Calculated properties

| formula | symmetry | case | functional | remark | result | measured |
|---|---|---|---|---|---|---|
| K2TaNbO6 | P4/mmm | - | PET-OMat-S (machine-learned potential) | - | volume per atom 13 Å³/atom | - |
| EuB6 | Pm-3m, No. 221 | - | DFT (r2SCAN) | - | maximum spin magnetic moment on a single atom 6.734 μB | - |
| Al6Sb5As | Pm | - | DFT-PBEsol | - | directionally averaged hole effective mass (harmonic mean) 0.174 m_0 | - |
| 27R-SiC | - | - | DFT-PBEsol | - | a 3.078 Å; c 68.00 Å; density ρ 3.221 g/cm3; average nearest-neighbor distance ⟨dNN⟩ 1.885 Å; minimum first-shell distance around C 1.884 Å; longest C–neighbour distance in the first coordination sphere 1.894 Å | a = 3.08, c = 68 Å (27R), density 3.21 g/cm³ (27R) |
| rutile-type ZnF2 | - | (001) plane strained biaxially by +0.8% | PET-OMAD-S (machine-learned potential) | - | volume per atom 12 Å³/atom | unstrained ZnF2 (P42/mnm): volume 11.56 Å³/atom (293 K, diffraction) |
| AuIn | Cm, No. 8 | - | PET-OMAD-S (machine-learned potential) | - | volume per atom 21 Å³/atom | - |
| Au4In3Sn | Pmm2, No. 25 | -3.6% [001] uniaxial strain | r2SCAN+rVV10 | doubtful | E_strain 5.179 meV atom⁻¹ | - |
| L12 TaCo3 | Pm-3m, No. 221 | (110) plane strained biaxially by +0.75% | r2SCAN+rVV10 | - | density of states N(E) averaged over approximately EF ± 0.2 eV 0.710 states/eV per atom; Fermi-surface average of vF 3.002 10⁵ m/s | - |
| Fe2CoPt2Ru3 | Pmm2, No. 25 | - | PW91 | - | magnetization M 0.7 μB per atom | - |
| Hf2Ge3O10 | C2/m, No. 12 | - | DFT-PBEsol | - | mean Ge-site bond distance (CN = 8) 2.213 Å | - |
| SrHfTe6 | - | sheet, +1% biaxial strain in its plane | MACE-MPA-0 (machine-learned potential) | - | E_strain 2.091 meV atom⁻¹; mean in-plane stress (σxx + σyy)/2 (negative in compression) 1.376 N/m | - |
| AuAlTeSe | P4/nmm | -1.5% biaxial strain in the (001) plane | rev-vdW-DF2 | - | relative change in the (001) interplanar spacing 2.221 % | - |
| NaNbO3 | R3m, No. 160 | (11-20) plane strained biaxially by +3.6% | PW91 | - | calculated Eg^dir 3.291 eV | unstrained NaNbO3 (Pbcm): smallest direct gap 4.45 eV (295 K, spectroscopic ellipsometry) |
| Mn6InGaC2 | P4/mmm, No. 123 | (001)-plane biaxial strain: +3%, cell clamped out of plane | AM05 | - | density of states N(E) averaged over approximately EF ± 0.2 eV 0.976 states/eV per atom; spin polarization near the Fermi level -32.76 %; maximum spin magnetic moment on a single atom 2.620 μB | - |
| CsKY2Cd2N4 | I-42m, No. 121 | (001) plane strained biaxially by -0.8% | PET-MAD-S 1.6 (machine-learned potential) | - | volume per atom 24 Å³/atom | - |
| PdReSe4 | P3m1, No. 156 | under 1.5 GPa | DFT (LDA) | - | magnetization M 0.1 μB per atom | - |
| InGa5P6 | P3m1 | - | DFT-PBEsol | - | density ρ 4.297 g/cm3; average nearest-neighbor distance ⟨dNN⟩ 2.370 Å; a 3.880 Å; c 19.25 Å; mean P-site bond distance (CN = 4) 2.387 Å | - |
| VNbO4 | Cmmm, No. 65 | - | DFT-PBEsol | - | density ρ 5.346 g/cm3; average nearest-neighbor distance ⟨dNN⟩ 1.970 Å; a 6.568 Å; unit cell dimension b 6.662 Å; c 2.951 Å; mean V-site bond distance (CN = 6) 1.964 Å | - |
| KNa2AuO2 | I4mm, No. 107 | - | MACE-MPA-0 (machine-learned potential) | - | ΔEf -1.2 eV per atom | - |
| LiBiO3 | R-3c, No. 167 | - | mBJ | - | calculated Eg^dir 1.138 eV | LiBiO3 (Pccn): optical gap 1.7 eV (diffuse reflectance) |
| Zn2SeS | P63mc | - | DFT-PBE | - | volume per atom 22 Å³/atom | - |
| MgGeN2 | P3m1, No. 156 | at the lattice parameters of MgSiN2 | hybrid DFT (HSE06) | - | calculated Eg^dir 1.945 eV | MgGeN2 (Pna21): band gap 4.28 eV (film, optical transmittance) |
| In4NPAs2 | Cm | - | PET-OMat-S (machine-learned potential) | - | ΔEf -0.1 eV per atom | - |
| FePtNi | Imm2, No. 44 | - | PBE+rVV10L | - | calculated energy band gap 0.0 eV | - |
| Hg2AsI | R3m, No. 160 | (0001) plane strained biaxially by +1.6% | PET-MAD-S 1.6 (machine-learned potential) | - | E_strain 4.133 meV atom⁻¹; average in-plane normal stress (+ tensile, − compressive) 1.208 GPa | - |
| GeZnSSe | P-6m2, No. 187 | - | PET-OMat-S (machine-learned potential) | doubtful: it includes the strain energy of another functional's geometry | ΔEf -0.2 eV per atom | - |
| HfZrSi2O8 | C222, No. 21 | -0.5% [100] uniaxial strain | HSE06@PBE | - | calculated Eg^dir 5.466 eV | - |
| Cu2InAlO4 | P-6m2, No. 187 | uniaxial [0001] strain of +2%, laterally clamped | DFT-PBEsol | - | average nearest-neighbor distance ⟨dNN⟩ 1.920 Å; minimum first-shell distance around Cu 1.864 Å; longest Cu–neighbour distance in the first coordination sphere 1.875 Å | - |
| VOF | P21/c, No. 14 | uniaxial [001] strain of +1%, laterally clamped | DFT-PBEsol | - | density of states N(E) averaged over approximately EF ± 0.4 eV 0.377 states/eV per atom; spin polarization near the Fermi level 99.64 %; maximum spin magnetic moment on a single atom 1.909 μB; E_strain 0.854 meV atom⁻¹; uniaxial tensile stress (negative in compression) 3.339 GPa | - |
| ordered Si2.5Ge0.5C2 | P3m1, No. 156 | under 4 GPa | DFT (LDA) | - | density of states N(E) averaged over approximately EF ± 0.2 eV 0.194 states/eV per atom | - |
| TiSn3S2Se6 | P3m1, No. 156 | - | DFT (LDA) | doubtful: the gap is so narrow that the bands may be crossed or inverted | calculated Eg^dir 0.334 eV | - |
| La2FeCoSi2 | P-4m2, No. 115 | (100) plane strained biaxially by -1% | DFT (LDA) | - | density of states N(E) averaged over approximately EF ± 0.2 eV 0.511 states/eV per atom | - |